First-principles data

Cs6TeSO8F2 (F-43m, #216), +3% (111) biaxial strain | PBEsol | energy difference ΔE with respect to the unstrained lattice: 4.384 meV per atom | mean in-plane stress σ∥ (positive = tensile): 1.125 GPa
Ba2LaNbO6 (C2/m, #12), +3% axial strain along [010] at fixed cross-section | PBEsol | theoretical Eg^dir: 3.181 eV
C6H16I2N2Pd (C2/c, #15), under 3 GPa pressure | rVV10 | electron band mass: 1.00 mₑ
Ti4Mo3 (Cm), +2% biaxial strain in the (010) plane, other dimensions held | HSE06 | theoretical VBM–CBM gap: 0.00 eV
HfTi5Ga2O2 (Amm2, #38) | r2SCAN | enthalpy of formation: -1.44 eV/atom
GeSbGaTe4, freestanding sheet | r2SCAN (remark: doubtful) | ionization potential (IP): 4.70 eV
ScFeGe (I4/mmm, #139), AFM stacking of FM (100) layers | SOGGA11 | volume: 17.1 Å^3/atom
K2NiF4-type Ca2SiO4 | TM | volume: 10.7 Å^3/atom; vs lab value: Ca2SiO4 (P21/c): volume 12.32 Å³/atom (diffraction)
Na3Cu3P2Se2S6 (P1, #1) | B3LYP | theoretical Eg^dir: 3.299 eV
V2O5 (P-1, #2) | LMBJ (remark: doubtful) | harmonic mean of the directional hole effective masses: 3.443 mₑ
2H-AgAlO2, +4.5% shear, axes [0001] and [11-20] | PBEsol+D3(BJ) (remark: doubtful) | harmonic mean of the directional hole effective masses: 5.834 mₑ
NbS2 (R-3m, #166) | LDA | D(E) averaged from about 0.2 eV below to about 0.2 eV above EF: 0.634 states/eV per atom | mean magnitude of the group velocity on the Fermi surface: 4.197 10⁵ m/s